Simulation summary

[N12] Ta5Mo in Cmmm: volume = 17.2 Å³ per atom
[hybrid DFT (HSE06)] Mg4SnSe2Te3 in R3m, no. 160: volume = 25.0 Å³ per atom
[r2SCAN-L] GaAl2InPAs3 in Pm, no. 6: volume = 23.5 Å³ per atom
[vdW-DF3-opt2] Sr2CaBN3 in P4/mmm, no. 123: volume = 16.3 Å³ per atom
[DFT-PBEsol] RbKMgH4 in I4mm, no. 107, under an applied pressure of 15 GPa: volume = 11.6 Å³ per atom
[DFT (r2SCAN)] Na4RaP2 in R-3m, no. 166, under uniaxial strain of -2% in the [1-100] direction: volume = 26.0 Å³ per atom
[vdW-DF2] Al3NPAs in P3m1, no. 156, under uniaxial strain of +1% in the [1-100] direction: volume = 18.9 Å³ per atom
[PET-OMat-S (machine-learned potential)] MnPt5Fe2 in I4/mmm, no. 139 (remark: not the ground state): volume = 14.6 Å³ per atom
[DFT-PBEsol] lautite (CuAsS): volume = 18.9 Å³ per atom [measured: volume = 19.37 Å³/atom (diffraction)]
[SCAN] NbNi2 in Fd-3m, no. 227: volume = 12.6 Å³ per atom
[PET-MAD-S 1.6 (machine-learned potential)] Mg2SnHg3Se3Te3 in Cm, no. 8: volume = 32.2 Å³ per atom
[PET-OMat-S (machine-learned potential)] LiVCoAl in F-43m, no. 216, (001)-plane biaxial strain: +1.2%: volume = 12.2 Å³ per atom
[HSE06+D3(BJ)] In3GaS4 in R3m, no. 160: volume = 24.1 Å³ per atom
[DFT (LDA)] MgZrIrIn in F-43m: volume = 17.2 Å³ per atom
[rVV10] BiSb3Te6 in R3m, no. 160: volume = 34.6 Å³ per atom
[DFT (LDA)] AlSeCl in P-1, no. 2: volume = 24.5 Å³ per atom
[DFT-PBEsol] TiV2Ga4 in I4/mmm, no. 139: volume = 14.4 Å³ per atom
[DFT-PBEsol] CaZnHgF6 in Imm2, no. 44: volume = 12.6 Å³ per atom
[hybrid DFT (HSE06)] Y2ZnGeN4 in I-4, no. 82: volume = 14.5 Å³ per atom
[hybrid DFT (HSE06)] BaCu2SiSe2Te2 in C2, no. 5: volume = 27.8 Å³ per atom
[BEEF-vdW] Ta2O5 in Pmmn, no. 59, under an applied pressure of 5 GPa: volume = 13.9 Å³ per atom [measured: Ta2O5 (Pmmm) at ambient pressure: volume = 12.73 Å³/atom (diffraction)]
[DFT (r2SCAN)] Pb2CdS2Se in Cm, +1% biaxial strain in the (001) plane: volume = 27.2 Å³ per atom
[optB86b-vdW] LaCu2Si3 in P6/mmm, no. 191: volume = 16.2 Å³ per atom
[PET-MAD-S 1.6 (machine-learned potential)] Tl2Pb2S3 in C2/m, no. 12: volume = 29.4 Å³ per atom